Computed values

We ran r²SCAN on Ni3MoAl2B4 (space group Cm) and found that its density of states within about 0.4 eV of the Fermi level is 0.295 states/eV per atom and its energy of mixing from Ni2AlB2 and Mo2AlB2 in the Cmmm structure is 68.97 meV/atom.
We ran r2SCAN+SOC on Zr15C11NO3 (space group Cm) and found that its density of states within about 0.4 eV of the Fermi level is 0.288 states/eV per atom.
We ran r²SCAN on the Ti2BN(100) surface (space group Cmcm) (6.2 Å thick film) and found that its surface energy is 3.11 J/m2.
When Sr2CaAs2O8 (space group R-3m) is calculated with r²SCAN, the density is 4.616 g/cm³, the mean distance to the nearest neighbour is 1.854 Å, the lattice constant a is 5.567 Å, the lattice constant c is 19.83 Å and the mean distance from As to its 4 nearest neighbours is 1.696 Å.
When a neutral Mg-on-Si antisite (9-fold site) in MgScPt4Si2 (space group Amm2) (24-atom cell, from the pure elements) is calculated with HSE06 (remark: doubtful: it includes the strain energy of another functional's geometry), the formation energy is 0.92 eV.
We ran PBEsol on Ag2GeSeTe2 (space group Cmc21) and found that its calculated band gap is 0.00 eV.
We ran r2SCAN+D3(BJ) on neutral V_W (8-fold site) in W6PCl17 (space group Imm2) (24 atoms per supercell, pure elements as reference) and found that its formation energy is 2.50 eV.
When the ZrTiB4(11-20) surface (space group P6/mmm) (9.3 Å thick film) is calculated with GAM, the density of states within about 0.2 eV of the Fermi level is 0.455 states/eV per atom.
We ran HISS on Au_Pd (site 1 of 4) in Pd13Al9 (space group P-3m1) (1 out of 26) and found that its density of states within about 0.4 eV of the Fermi level is 0.216 states/eV per atom.
We ran BEEF-vdW on Sc4Rh8TlInAl2 (space group I4/mmm) and found that its formation energy is -0.89 eV/atom.
We ran r²SCAN on Mn2AsSb (space group P-6m2) and found that its lattice constant a is 3.925 Å, its lattice constant c is 5.900 Å, its density is 6.467 g/cm³, its mean distance to the nearest neighbour is 2.681 Å and its shortest distance between two atoms is 2.656 Å.
When Y4BiTe3 (space group Cmmm) is calculated with LAK (remark: doubtful: it includes the strain energy of another functional's geometry), the formation energy is -1.21 eV/atom.
When Hg3AsS4Cl (space group P63mc) is calculated with DD-RSH-CAM, the calculated widest gap near the Fermi level is 2.916 eV and the calculated gap between filled and empty levels is 2.916 eV. Experimentally, it has a band gap of 2.41 eV (optical absorption).
When MgZn7S4Se4 (space group Cm) is calculated with GAM, the calculated widest gap near the Fermi level is 2.065 eV and the calculated gap between filled and empty levels is 2.065 eV.
We ran PBEsol on the La3Co3Bi(0001) surface (space group P63/m) (4.2 Å thick film) and found that its net magnetic moment is 0.00 μB/atom.
We ran LDA on the Ir3Zn2Ga(010) surface (space group Cmmm) (12.7 Å thick film) and found that its work function is 5.23 eV.